Mo2SSe3 [P3m1], neutral F interstitial, 24-atom cell by PBE+D3(BJ) (remark: doubtful) => total magnetic moment per cell 0.057 Bohr magnetons, maximum local spin moment 0.010 Bohr magnetons
gallium(III) arsenide(110) surface, 4.1 Å thick layer by PET-OMat-S+D3(BJ) (machine-learned potential) => surface energy 0.68 J/m² [measured: surface energy 0.87 J/m² ((110) face, fracture energy, fracture experiments)]
Ru2Si [#62] by GGA-PBEsol => lattice constant a 5.232 Å, unit-cell edge length b 3.992 Å, length of lattice vector c 7.380 Å, density 9.920 g cm⁻³, mean nearest-neighbour distance 2.436 Å, shortest nearest-neighbor distance 2.434 Å [measured: density 9.749 g/cm³ (X-ray)]
GaInS2 [#186], 2D sheet, layer count 1 by HSE06@PBE (remark: doubtful) => ionization potential (IP) 6.74 eV
GaInSb2, slab model of the (11-20) surface, around 9 Å in thickness by revTPSS => calculated minimum direct band gap 1.241 eV
IrRu2(001) surface [#12], 6.2 Å thick layer by GGA-PBE => work function Φ 5.01 eV
NbNiO4(001) surface [#13], 5.0 Å thick layer by optB88-vdW => electron affinity (EA) 6.47 eV
Nb2Ta2YLa3O16 [#5] by r²SCAN => volume 13.5 Å3/atom
Mn3Co3AsSb2 [P-62m] by LDA => total magnetic moment per atom 1.05 μB/atom
monoclinic indium monoselenide, 2D sheet, layer count 1 by HSE06@PBE => electron affinity (EA) 3.44 eV [measured: InSe (layered, R3m): electron affinity 4.45 eV (few layers)]
Ge3Si3N8 [#166] by GGA-PBE => lattice constant a 5.695 Å, length of lattice vector c 13.94 Å
Nb3CN2 [Amm2] by GGA-PBE => DOS within ~0.4 eV of EF 0.419 states/eV per atom
Ta2O5 [Pmmn], (010) surface, 13.0 Å film by GGA-PBEsol => ionization potential (IP) 5.63 eV
IrSi [P213], (001) surface, 7.1 Å film by GGA-PBEsol => work function Φ 4.79 eV [measured: IrSi (Pnma): work function 5.08 eV (photoemission in UHV)]
PZT 50/50 [#107] by GGA-PBEsol => lattice constant a 5.669 Å, length of lattice vector c 8.295 Å
alpha-cesium hydrogen difluoride(100) surface, 15.3 Å thick layer by r²SCAN => ionization potential (IP) 7.92 eV